intermetallic RuCuAl2 (P4/mmm, no. 123) was studied in DFT-LDA, where its V/N equals 12.8 Å³ per atom.
Within CHGNet 0.3.0 (machine-learned potential), Ti2AlN (P63/mmc) (-0.5% biaxial strain in the (0001) plane) is found to have a V/N of 13.2 Å³ per atom.
platinum monogermanide (PtGe) (P63/mmc, no. 194) was studied in DFT (PBEsol), where its V/N equals 16.9 Å³ per atom. In experiments on PtGe (Pnma), the volume is 16.08 Å³/atom (diffraction).
half-Heusler lithium zinc arsenide (at p = 4 GPa) was studied in PBEsol+D3, where its V/N equals 15.7 Å³ per atom.
lithium zinc phosphide (LiZnP) (F-43m, no. 216) was studied in r2SCAN+D3(BJ), where its V/N equals 15.1 Å³ per atom. In experiments on it, the volume is 16.08 Å³/atom (diffraction).
L11 PtCu (R-3m, no. 166) (+4.5% [0001] uniaxial strain) was studied in SevenNet-0 (machine-learned potential), where its V/N equals 14.4 Å³ per atom.
Within DFT (PBEsol), molybdenum tantalum tungsten nitride (Mo2TaWN2) (P4mm, no. 99) is found to have a V/N of 11.9 Å³ per atom.
B1 sodium bromide (+1% (111) biaxial strain) was studied in PET-MAD-S 1.6 (machine-learned potential), where its V/N equals 26.6 Å³ per atom. Measurements on unstrained NaBr (Fm-3m) find a volume of 26.65 Å³/atom (305 K, diffraction).
Within r2SCAN meta-GGA, lithium fluoride (LiF) (Fm-3m, no. 225) (+1% [001] uniaxial strain) is found to have a V/N of 7.9 Å³ per atom. When unstrained LiF (Fm-3m) is measured, the volume is 8.17 Å³/atom (diffraction).
yttrium orthotantalate (YTaO4) (I-4m2, no. 119) was studied in MACE-MPA-0 (machine-learned potential), where its V/N equals 15.2 Å³ per atom. In the lab, YTaO4 (P2/c) shows a volume of 12.22 Å³/atom (diffraction).
intermetallic RhCuAl2 (P4/mmm, no. 123) was studied in PET-OMAD-S (machine-learned potential), where its V/N equals 13.0 Å³ per atom.
Within DFT (PBEsol), yttrium scandium antimonide (Y3ScSb4) (Pm-3m, no. 221) is found to have a V/N of 27.7 Å³ per atom.